At the DFT (PBEsol) level, wurtzite lithium chloride shows an atomic volume of 20.1 Å3/atom. Measurements on LiCl (Fm-3m) find a volume of 17.00 Å³/atom (diffraction). According to DFT (PBE), a sheet of GeSb2Se2Te2 (remark: doubtful) has an ionisation energy of 5.65 eV. At the DFT (PBE) level, the indium gallium antimonide InGa2Sb3 (#8) shows an E_f of -0.12 eV/atom. According to DFT (PBEsol), In3Au3N2Sb2 (#99) (at 0.5 GPa) has an a of 4.298 Å, a unit-cell parameter c of 10.81 Å, a density ρ of 10.03 g/cm3, a mean nearest-neighbor separation of 2.378 Å, a shortest center-to-vertex distance in the Sb coordination polyhedron of 3.028 Å and a longest Sb–X distance (X = first-shell neighbor) of 3.794 Å. According to PET-OMat-S+D3(BJ) (machine-learned potential), ZrSiTe (zirconium silicon telluride) (#129) (-0.5% biaxial strain in the (100) plane) has a strain energy per atom of 0.597 meV/atom and an average in-plane stress (tensile positive) of -0.965 GPa. According to r2SCAN meta-GGA, the potassium zinc phosphide KZnP (#194) (+2% biaxial strain in the (0001) plane) has an atomic volume of 24.7 Å3/atom. Experimentally, unstrained KZnP (P63/mmc) has a volume of 24.48 Å³/atom (diffraction). At the HSE06 hybrid DFT level, PbCsBr2Cl (#123) (+2% biaxial strain in the (110) plane, other dimensions held) shows a calculated direct gap Eg,dir of 2.095 eV. Experiment gives unstrained PbCsBr2Cl (alloy, Pnma) a band gap of 2.59 eV. According to HSEsol, SiO2 (Ima2) (+2% biaxial strain in the (001) plane, other dimensions held) has a calculated Eg of 7.37 eV. Experiment gives unstrained SiO2 (quartz, P3121) a band gap of 9.0 eV (approximate).